PBE predicts that the (100) surface of TiMoCo2Si2 [Pmn21] (5.4 Å film) has a density of states within about 0.2 eV of the Fermi level of 1.163 states/eV per atom.
r2SCAN gives cubic SnTi₃ [Pm3̄m] a density of states within about 0.4 eV of the Fermi level of 1.340 states/eV per atom.
LAK predicts that rhombohedral ordered Zr₀.₅Ti₀.₅N [R3̄m] has a density of states within about 0.4 eV of the Fermi level of 0.400 states/eV per atom.
PBEsol gives the orthorhombic Mo₂W(0 0 1) surface [Fmmm] (6.6 Å thick) a surface energy of 3.2 J/m2.
Experimentally, bulk HfSe2 (1T, P-3m1) has a smallest direct gap of 2.02 eV (reflectivity). r²SCAN+D3(BJ) predicts that a two-dimensional (2D) nanosheet of 1T-hafnium diselenide (number of layers: 2) has a computed smallest direct gap of 1.790 eV.
RPBE gives the monoclinic ordered GeS₀.₅Se₀.₅(0 1 0) surface [Cm] (7.7 Å thick) an electron affinity of 3.9 eV.
revPBE+D3(BJ) predicts that the trigonal Al₂NP(112̄0) surface [P3m1] (10.5 Å thick) has an ionization energy of 5.0 eV.
PBE predicts that Sn2GeSiO8 [C2] has a computed widest gap near the Fermi level of 2.678 eV and a computed gap between filled and empty levels of 2.678 eV.
Experimentally, BN (cubic, F-43m) has an electron affinity of -0.3 eV. PBEsol gives the w-boron nitride(101̄0) surface [P6₃mc] (8.8 Å thick) an electron affinity of 2.7 eV.
revPBE predicts that monoclinic In₃SbSe₁₀Sn₄ [Pm] (remark: doubtful: it includes the strain energy of another functional's geometry) has a formation energy of -0.3 eV/atom.
rev-vdW-DF2 gives the fluorite-type nickel disilicide(1 1 1) surface (9.3 Å thick) (remark: doubtful: it includes the strain energy of another functional's geometry) a surface energy of 1.2 J/m2.
PBE gives the rhombohedral ordered PbS₀.₇₅Se₀.₂₅(112̄0) surface [R3̄m] (8.6 Å thick) an electron affinity of 3.3 eV.
LDA predicts that PdCu3As2 [P-4m2] has a density of states within about 0.2 eV of the Fermi level of 0.343 states/eV per atom.
PBE predicts that rhombohedral CGa₂O [R3m] (remark: doubtful: it includes the strain energy of another functional's geometry) has a formation energy of -0.4 eV/atom.
Experiment gives In0.5Ga0.5N (alloy, wurtzite, P63mc) a band gap of 1.75 eV (film, 295 K, optical absorption). HSE06@PBE predicts that tetragonal ordered In₀.₅Ga₀.₅N [P4̄m2] has a computed widest gap near the Fermi level of 1.371 eV and a computed gap between filled and empty levels of 1.371 eV.
revPBE gives a neutral vacant Zr site (Va_Zr) in tetragonal ordered Hf₀.₅Zr₀.₅O₂ [I4₁/a] (24-atom simulation cell) a net spin moment of the cell of 4 μB and a largest spin moment on one atom of 0.707 μB.
PBEsol gives a (0 1 0) slab of frohbergite (iron ditelluride) (12.3 Å thick) (remark: doubtful) a surface energy of 1.1 J/m2.
PBEsol gives the hexagonal AlCu(112̄0) surface [P6̄m2] (4.1 Å thick) a surface energy of 1.4 J/m2.
PBEsol gives the (010) surface of Ta2O5 [Cmmm] (6.6 Å film) an ionization energy of 5.7 eV.
WC predicts that the trigonal HgMgO₄Zn₂(112̄0) surface [P3m1] (6.7 Å thick) has an ionization energy of 5.4 eV.
PBEsol gives TaNbO5 [P2/m] a volume of 17 Å³/atom.
r2SCAN predicts that monoclinic ordered CaAs₂.₅P₀.₅ [Cm] has a mean distance from As to its 2 nearest neighbours of 2.421 Å and a mean distance from P to its 2 nearest neighbours of 2.322 Å.
LDA predicts that the (001) surface of CoB [Pnma] (3.9 Å film) has a work function of 5.5 eV.
PW91 gives β-H₂NiO₂ a net magnetic moment of 0.4 μB/atom.